First-principles data

GeSi7 (Amm2, No. 38), under 4.5 GPa pressure
functional: GGA-PBEsol
softest optical mode frequency at q = 0 (negative if unstable): 76.24 cm-1

CsCl-type FeV
functional: GGA-PBE
unit-cell edge length a: 2.879 Å
mass density: 7.430 g/cm³
mean nearest-neighbour (NN) spacing: 2.493 Å
experiment: a = 2.91 Å (295 K, experimental value quoted from the Pearson database)

scandium indium aluminum nitride Sc2InAlN4 (Cmmm, No. 65)
functional: GGA-PBE
softest optical mode frequency at q = 0 (negative if unstable): 132.3 cm-1

MnNBr (P-6m2)
functional: LDA+U
remark: not the ground state
largest on-site spin moment: 4.116 μ_B

indium monoselenide, two-dimensional structure
functional: GGA-PBEsol
computed E_g: 1.71 eV

Ta12Pt2AgAl intermetallic (P2/m, No. 10), cell parameters taken from Mo12Pt2AgAl
functional: LAK
density of states within about 0.4 eV of the Fermi energy: 0.768 states/eV per atom

L12 Pd3V
functional: GGA-PBE
remark: not the ground state
polycrystalline longitudinal sound velocity: 5.291 km/s
v_t (polycrystal): 2.831 km/s
elastic Debye temperature θ_D: 383.4 K
experiment: Pd3V (I4/mmm): longitudinal speed of sound 5.137 km/s (polycrystal, ultrasonic), transverse speed of sound 2.66 km/s (by ultrasonic measurement, on a polycrystal)

cobalt nickel silicide Co2NiSi6 (P-3m1, No. 164)
functional: GGA-PBE
unit-cell edge length a: 3.791 Å
c-axis length: 9.349 Å
mass density: 4.925 g/cm³
mean nearest-neighbour (NN) spacing: 2.304 Å
shortest Si–X distance (X in the first shell): 2.285 Å
d_max from Si to its first coordination shell: 2.687 Å

W2Se3S, two-dimensional structure
functional: GGA-PBEsol
m_h* (harmonic average over directions): 0.447 mₑ

magnesium silver chloride MgAg6Cl8 (Fm-3m, No. 225), -1.6% (110) biaxial strain
functional: PET-OMAD-S (machine-learned potential)
strain energy E_s: 1.440 meV per atom
mean in-plane normal stress in the tension-positive convention: -0.656 GPa

cadmium mercury zinc selenide CdHgZn2Se4 (P3m1, No. 156), +2% (11-20) biaxial strain
functional: Stillinger-Weber (force field)
strain energy E_s: 6.408 meV per atom
mean in-plane normal stress in the tension-positive convention: 2.022 GPa

beryllium tin arsenide BeSnAs2 (R3m, No. 160)
functional: revTPSS
E_f: -0.12 eV atom⁻¹

HfSnO4 (Pmn21), at 20 GPa
functional: GGA-PBE
average electron effective mass: 0.42 mₑ

gallium aluminum phosphide Ga2AlP3 (C222, No. 21)
functional: GGA-PBEsol
remark: doubtful: it includes the strain energy of another functional's geometry
E_f: -0.45 eV atom⁻¹

Ge2N2O (Cmc21, No. 36), +1.5% (001) biaxial strain
functional: LAK
computed E_g: 3.04 eV

Ni6InPb intermetallic (Pmm2, No. 25)
functional: GGA-PBE
net magnetization: 0.00 μB/atom